{"compound": "PbSn4Te5", "space_group": "R-3m", "method": "rSCAN", "remark": "doubtful: it includes the strain energy of another functional's geometry", "energy of formation [eV per atom]": -0.30}
{"compound": "PrMnSi", "space_group": "P4/nmm", "system": "on the lattice of PrRhSi", "method": "PBEsol", "density of states within about 0.2 eV of the Fermi level [states/eV per atom]": 2.662, "spin polarisation near the Fermi level [%]": 37.88, "largest spin moment on one atom [μB]": 1.991, "measured": "unstrained PrMnSi (Pmmn): ordered moment 2.86 μB (for Mn, 2 K, neutron powder diffraction)"}
{"compound": "CaY2Cu2Au", "space_group": "I4mm", "method": "PBEsol", "lowest optical phonon at the zone centre (negative if imaginary) [cm⁻¹]": 32.65}
{"compound": "LaScV2O8", "space_group": "I-4m2", "method": "PET-MAD-S 1.6 (machine-learned potential)", "transverse speed of sound in a polycrystal [km/s]": 3.156, "elastic Debye temperature [K]": 443.5}